{"compound": "ZrReSe₃Te", "space_group": "P3m1", "system": "pressurized to 6 GPa", "method": "rev-vdW-DF2", "V/N [A^3/atom]": 21}
{"compound": "VTaO4", "space_group": "I-4m2", "system": "-1% biaxial strain in the (110) plane", "method": "LAK", "V/N [A^3/atom]": 12}
{"compound": "ScAlBN₃", "space_group": "P3m1", "method": "AM05", "remark": "doubtful", "conduction-band effective mass [mₑ]": 2.31}
{"compound": "β-Mg₂Si", "method": "r²SCAN", "V/N [A^3/atom]": 21, "lab value": "volume = 21.22 Å³/atom (diffraction)"}
{"compound": "TaNbS5", "space_group": "P1", "method": "MACE-MPA-0+D3(BJ) (machine-learned potential)", "V/N [A^3/atom]": 22}
{"compound": "Tl2OsBr6", "space_group": "Fm-3m", "method": "GGA-PBEsol", "theoretical density [g/cm³]": 6.964, "mean distance to the closest neighbouring atom [Å]": 2.707, "unit-cell parameter a [Å]": 10.09, "average distance from the Tl site to its 12 nearest neighbors [Å]": 3.569}
{"compound": "sulvanite Cu₃TaS₄", "method": "GGA-PBE", "theoretical density [g/cm³]": 4.847, "mean distance to the closest neighbouring atom [Å]": 2.341, "unit-cell parameter a [Å]": 5.553, "average distance from the Ta site to its 4 nearest neighbors [Å]": 2.318, "lab value": "a = 5.514 Å (powder)"}
{"compound": "Al4TeSeS2", "space_group": "P3m1", "method": "PBE+D3", "harmonic mean of the directional hole effective masses [mₑ]": 0.307}
{"compound": "SrAl₂SnO₆", "space_group": "R32", "system": "pressurized to 7.5 GPa", "method": "GGA-PBEsol", "V/N [A^3/atom]": 10}
{"compound": "AgH₂AlCO₅", "space_group": "Imma", "method": "LDA", "calculated lowest direct bandgap [eV]": 2.592}
{"compound": "Ca₃VCAs₂", "space_group": "P6̄m2", "method": "GGA-PBE", "remark": "doubtful: the run may have ended in a false, metastable or unconverged electronic or spin state", "net spin moment [μ_B/atom]": 0.0}
{"compound": "TaMnFe₄", "space_group": "P6̄m2", "system": "in the VMnFe₄ lattice", "method": "GGA-PBE", "near-Fermi-level density of states (DOS, window half-width ≈ 0.4 eV) [states/eV per atom]": 1.248, "DOS spin polarization near EF [%]": 1.93, "maximum spin magnetic moment on a single atom [Bohr magnetons]": 2.910}